Task: estimate the r²SCAN+rVV10 result for the Zn_Al defect (site 3 of 4) in Ru₅Rh₂Al₇ [No. 10] (1 in 14).
Answer: density of states within about 0.4 eV of the Fermi level 0.605 states/eV per atom

Q: What does HSE12 give for a (100) slab of InAl₂Sb₃ [No. 5] (13.3 Å film)?
A: The ionization energy is 5.24 eV.

Q: What does HSE12s give for Ba₃Pd₂PtMn₃Ga₃ [No. 8]?
A: The computed band gap is 0.00 eV.

Q: What does LMBJ give for Ba2MgSi2O7 [P-421m]?
A: The mean electron effective mass is 0.63 m_e.

Task: estimate the r²SCAN+rVV10 result for Al substituting for Zn in Sr3ZnN [R-3m] (1 in 7).
Answer: density of states within about 0.4 eV of the Fermi level 0.718 states/eV per atom

Q: What does HSE give for Ag₂GaGeTe₄ [No. 82]?
A: The density of states within about 0.4 eV of the Fermi level is 0.303 states/eV per atom.

Q: What does HSE give for a (010) slab of ordered Hg₀.₅Zn₀.₅Se [No. 8] (6.2 Å film)?
A: The computed smallest direct gap is 2.003 eV.

Task: estimate the r²SCAN+rVV10 result for La₂RhSn₄ [No. 38].
Answer: density of states within about 0.2 eV of the Fermi level 0.497 states/eV per atom

Task: estimate the r²SCAN+SOC result for a (110) slab of Rb₂PdF₃Cl [No. 38] (8.9 Å film).
Answer: electron affinity 3.08 eV

Q: What does GGA-PBEsol give for a (010) slab of Ba₂IrPdIn₄ [No. 38] (11.3 Å film)?
A: The surface energy is 0.93 J/m2.

Q: What does HSE give for Sc₆Sn₂N [No. 225]?
A: The density of states within about 0.2 eV of the Fermi level is 0.839 states/eV per atom.

Q: What does SOGGA11 give for Mg₂SbPO₆ [No. 63]?
A: The formation energy is -1.99 eV/atom.

Q: What does rev-vdW-DF2 give for a (100) slab of SnS (tin(II) sulfide) [No. 87] (16.6 Å film)?
A: The ionization energy is 5.29 eV.
Experiment gives SnS (Pnma) an ionisation energy of 4.71 eV (single crystal, (100) face, XPS valence band edge and secondary electron cutoff).

Q: What does r²SCAN give for ordered Ta₀.₂₅Nb₀.₇₅Ni [No. 107]?
A: The computed band gap is 0.00 eV.

Q: What does HSE give for a (001) thin film of Ti₂Nb (about 13 Å thick)?
A: The computed band gap is 0.00 eV.

Q: What does rVV10 give for a nanosheet of Zr₂VS₄Te₂ [No. 8] (1 layer) (remark: doubtful)?
A: The work function is 5.53 eV.

Task: estimate the SevenNet-0 (machine-learned potential) result for the neutral Sc_Ga defect in Sc₃Co₂Ga [No. 123] (24-atom cell, from the pure elements).
Answer: formation energy 0.85 eV

Q: What does r²SCAN+rVV10+SOC give for a (100) slab of MgPdGa [No. 62] (11.6 Å film)?
A: The work function is 3.84 eV.

Q: What does optB88-vdW give for a (101̄0) thin film of Nb₆CN₂ (about 9 Å thick (on the ordered crystal's own axes), with Ti for the outermost Nb)?
A: The work function is 3.19 eV.

Q: What does BEEF-vdW give for the neutral V_Zr defect (site 5 of 5) in Zr₄CN₃ [No. 2] (32-atom cell, from the pure elements) (remark: doubtful: it includes the strain energy of another functional's geometry)?
A: The formation energy is 2.90 eV.

Q: What does HISS give for the (110) surface of RbK2P [Fm-3m] (8.4 Å film)?
A: The computed band gap is 0.64 eV.

Task: estimate the SG4 result for Mg₃RhZn₈ [No. 8].
Answer: density of states within about 0.4 eV of the Fermi level 0.238 states/eV per atom

Task: estimate the OFR2 result for the Mo_Nb defect in NbIr₂Rh [No. 123] (1 in 8).
Answer: density of states within about 0.4 eV of the Fermi level 0.482 states/eV per atom

Task: estimate the r²SCAN+D3(BJ)-ATM result for the Y_Hf defect in HfZr₃STe₇ [No. 156] (1 in 4).
Answer: substitution energy -0.80 eV

Q: What does r²SCAN give for the Si_P defect in a sheet of MgPSe₃ (12.5% Si) (remark: doubtful)?
A: The work function is 6.42 eV.

Task: estimate the TASK result for a (110) slab of AgHS [No. 40] (10.8 Å film).
Answer: electron affinity 2.89 eV

Q: What does r²SCAN give for SrCaMg4As2P2 [Cmmm]?
A: The volume is 22.9 Å³/atom.

Q: What does PET-OMAD-S (machine-learned potential) give for a (110) slab of orthorhombic CV₂ (10.6 Å film)?
A: The surface energy is 2.98 J/m2.

Q: What does PET-MAD-S 1.6 (machine-learned potential) give for a neutral Si vacancy (site 2 of 3) in Ge2Si3 [I-4m2] (30-atom cell, Ge-rich)?
A: The formation energy is 3.84 eV.

Q: What does optB88-vdW give for the neutral Arᵢ defect in Zr₃SnTe₈ [No. 186] (24-atom cell)?
A: The density of states within about 0.4 eV of the Fermi level is 0.430 states/eV per atom.

Task: estimate the SevenNet-l3i5 (machine-learned potential) result for the (110) surface of FePt4 [I4/m] (13.0 Å film).
Answer: surface energy 1.57 J/m2

Task: estimate the r²SCAN result for CuNi₃O₄ [No. 69].
Answer: formation energy -0.98 eV/atom